[DFT (PBE)] wurtzite InSb (P63mc), (10-10) surface, 8.1 Å film: electron affinity = 3.90 eV; vs experiment: InSb (F-43m): electron affinity 4.59 eV (300 K)
[DFT (PBE)] HfO2 (P42/nmc), (100) surface, 5.3 Å film: electron affinity = 2.08 eV; vs experiment: HfO2 (phase not stated): electron affinity 2.5 eV
[WC] 3C-SiC (F-43m), (110) surface, 9.2 Å film, hydrogen-capped: electron affinity = 3.17 eV
[DFT (LDA)] rh-In₂O₃ (0001) surface, 7.3 Å thick film: electron affinity = 5.60 eV; vs experiment: In2O3 (Ia-3): electron affinity 4.5 eV
[DFT (PBEsol)] Al₄AsSb₃ (11-20) surface (R3m, rhombohedral), 10.7 Å thick film: electron affinity = 4.49 eV
[DFT (PBE)] KSbS₂ (001) surface (C2/c, monoclinic), 14.8 Å thick film: electron affinity = 3.32 eV
[rev-vdW-DF2] Sn₂SSe (P2₁/m, monoclinic), 2D sheet, 1-layer: electron affinity = 3.57 eV
[PBEsol+U] hafnium titanium oxide (HfTiO₄) (I-4m2, tetragonal), (100) surface, 3.9 Å thick film: electron affinity = 3.47 eV
[HSEsol] R8 Si (R-3), (10-11) surface, 19.6 Å film, hydrogen-capped: electron affinity = 3.94 eV
[HSEsol] ZrTiSeS₃O₂, 2D sheet (remark: doubtful): electron affinity = 4.22 eV
[PBEsol+D3(BJ)] potassium zinc arsenide (K₄ZnAs₂) (R-3m, rhombohedral), (11-20) surface, 5.7 Å thick film: electron affinity = 0.64 eV
[DFT (r2SCAN)] Al5P2As2Sb (Imm2), (010) surface, 6.0 Å film: electron affinity = 5.02 eV
[rev-vdW-DF2] orthorhombic GeS, 2D sheet, 1-layer: electron affinity = 3.52 eV; vs experiment: GeS (Pnma): electron affinity 4.11 eV (photoemission ionisation energy minus band gap)
[DFT (LDA)] MgGeN₂ (11-20) surface (R3m, rhombohedral), 4.8 Å thick film: electron affinity = 4.73 eV
[DFT (LDA)] cesium potassium oxide (CsKO) (F-43m, cubic), (110) surface, 4.7 Å thick film: electron affinity = 1.44 eV
[DFT (LDA)] ScAlN2 (P4/mmm), (110) surface, 8.6 Å film: electron affinity = 2.68 eV
[HSE06@PBE] rubidium gallium fluoride (RbGaF₄) (I-4m2, tetragonal), (100) surface, 11.1 Å thick film: electron affinity = 2.88 eV
[PBE+D3(BJ)+SOC] indium sulfide (InS) (P6₃/mmc, hexagonal), 2D sheet, 3L: electron affinity = 4.83 eV
[PBE0@PBE] hafnium zirconium sulfide (HfZr₂S₆), 2D sheet: electron affinity = 4.44 eV
[HSE06@PBE] Ga₂TeSe (R3m, rhombohedral), 2D sheet, 3L (remark: doubtful): electron affinity = 4.55 eV
[DFT (PBE)] ZnSiN₂ (11-20) surface (P3m1, trigonal), 6.1 Å thick film: electron affinity = 4.11 eV
[DFT (LDA)] rutile GeO2 (P42/mnm), (100) surface, 6.6 Å film: electron affinity = 6.36 eV
[DFT (PBEsol)] Al₃PAsSb (010) surface (Cm, monoclinic), 8.2 Å thick film: electron affinity = 4.35 eV
[DFT (PBE)] Al₂PAs (110) surface (Pmn2₁, orthorhombic), 13.6 Å thick film: electron affinity = 3.67 eV